Computed values

## wurtzite InSb
r2SCAN results
formation enthalpy: -0.23 eV per atom
experimental value: InSb (zincblende, F-43m): formation enthalpy -30.5 kJ/mol (300 K)

## SnSi2O6 in #5
rSCAN results
remark: doubtful: it includes the strain energy of another functional's geometry
formation enthalpy: -2.46 eV per atom

## HfZr2GeO8 in #47
MACE-MPA-0 (machine-learned potential) results
formation enthalpy: -3.05 eV per atom

## Na3LiB4O8 in #1
PBEsol results
formation enthalpy: -2.31 eV per atom

## In5AlSb6 in Cm
SevenNet-0+D3(BJ) (machine-learned potential) results
formation enthalpy: -0.04 eV per atom

## chalcopyrite InGaP2
PBE results
remark: doubtful: it includes the strain energy of another functional's geometry
formation enthalpy: -0.31 eV per atom

## Sc2AlN3 in #10
PBE results
formation enthalpy: -1.57 eV per atom

## FeCoB2 in #31
PBEsol results
formation enthalpy: -0.45 eV per atom

## Ga3AlN3P in #156
PBEsol results
formation enthalpy: -0.46 eV per atom

## chalcopyrite AgGaTe2
PW91 results
formation enthalpy: -0.25 eV per atom
experimental value: formation enthalpy -140.2 kJ/mol

## MgZnO2 in #166
SevenNet-l3i5 (machine-learned potential) results
formation enthalpy: -2.00 eV per atom

## LiPdAgIn in #216
PBE results
remark: doubtful: it includes the strain energy of another functional's geometry
formation enthalpy: -0.38 eV per atom

## CoFe in R-3m
PBE results
formation enthalpy: 0.06 eV per atom

## 2H-WSSe in #186, free-standing 2D crystal, 1 layer thick
rSCAN results
remark: doubtful: it includes the strain energy of another functional's geometry
formation enthalpy: -0.77 eV per atom

## BiAsS2I2 in Pmc21
PET-OMat-S+D3(BJ) (machine-learned potential) results
formation enthalpy: -0.48 eV per atom

## Sc4Sb4SeS5Te6, free-standing 2D crystal
PET-OMat-S (machine-learned potential) results
formation enthalpy: -0.82 eV per atom

## YGaAl2O6 in #155
PBE results
formation enthalpy: -2.75 eV per atom

## Sb4S3Te2Se in #6
r2SCAN results
remark: doubtful: it includes the strain energy of another functional's geometry
formation enthalpy: -0.22 eV per atom

## Si4C3Sn in #6
PBEsol results
formation enthalpy: 0.53 eV per atom

## ZrMoIr2Si2 in Pmn21
PBEsol results
formation enthalpy: -0.87 eV per atom

## chalcopyrite LiGaTe2 in I-42d
PBE results
formation enthalpy: -0.63 eV per atom

## Pd2SnGe in Pmn21
LDA results
formation enthalpy: -0.54 eV per atom

## CuAuSn in #139
MACE-MPA-0 (machine-learned potential) results
formation enthalpy: -0.09 eV per atom

## InSbTe3 in #160
PBE+D3(BJ) results
formation enthalpy: -0.19 eV per atom

## MnFe2Pt2Ni7 in Pmm2
MACE-MPA-0 (machine-learned potential) results
formation enthalpy: -0.17 eV per atom

## GaSb
LDA results
remark: doubtful: it includes the strain energy of another functional's geometry
formation enthalpy: -0.13 eV per atom
experimental value: formation enthalpy -41.9 kJ/mol

## RbKH2 in R-3m
PBE+D3(BJ) results
remark: doubtful: it includes the strain energy of another functional's geometry
formation enthalpy: -0.24 eV per atom

## HfGeO4 in #69
PBEsol results
formation enthalpy: -2.46 eV per atom

## YAlInN3 in #156
r2SCAN results
formation enthalpy: -0.92 eV per atom

## GeTi2SnO8 in #160
MACE-MPA-0 (machine-learned potential) results
formation enthalpy: -2.36 eV per atom

## AgCuS in #63
PET-OMat-S (machine-learned potential) results
formation enthalpy: -0.12 eV per atom

## Hf2Zr2Nb2C3N3 in #6
PET-OMat-S (machine-learned potential) results
formation enthalpy: -1.27 eV per atom